DFT results

Formula; Symmetry; Case; Functional; Remark; Result; experiment
rhombohedral Ga5N2As2Sb; R3m, rhombohedral; -1% equibiaxial strain in (0001); HSE12s; -; "elastic strain energy 2.132 meV per atom; direction-averaged in-plane stress σip (positive for tension) -1.843 GPa"; -
tetragonal ZrZnAl2; P4/mmm, tetragonal; at the lattice parameters of ZrAuAl2; DFT (r2SCAN); doubtful; average Fermi velocity 8.405 10⁵ m/s; -
Cs2KMoF6; Fm-3m; -; DFT (r2SCAN); -; volume per atom 19.5 Å³/atom; -
orthorhombic FePt; Fddd, orthorhombic; -; DFT (r2SCAN); -; net spin moment 1.79 Bohr magnetons per atom; FePt (P4/mmm): net moment = 1.7 μB/atom
tetragonal La4Co3IrGe4; I-42m, tetragonal; -; hybrid DFT (HSE06); doubtful; formation energy from the elements -0.78 eV per atom; -
orthorhombic ZrIrCu; Cmcm, orthorhombic; at 10 gigapascals; DFT (PBEsol); without LO-TO splitting; highest optical phonon frequency at Γ 261 cm^-1; -
trigonal VWP2; P-3m1, trigonal; -; r2SCAN+SOC; -; volume per atom 13.8 Å³/atom; -
rhombohedral CdScS2; R-3m, rhombohedral; at the lattice parameters of MgScS2; DFT (r2SCAN); -; "DOS near EF (about ±0.2 eV) 0.616 states/eV per atom; average Fermi velocity 2.837 10⁵ m/s; direction-averaged Drude plasma frequency 3.041 eV; ωp (basal plane) 3.119 eV; c-axis Drude plasma frequency 2.878 eV; product of resistivity and electron mean free path, averaged over directions 17.20 10⁻¹⁶ Ω m²"; -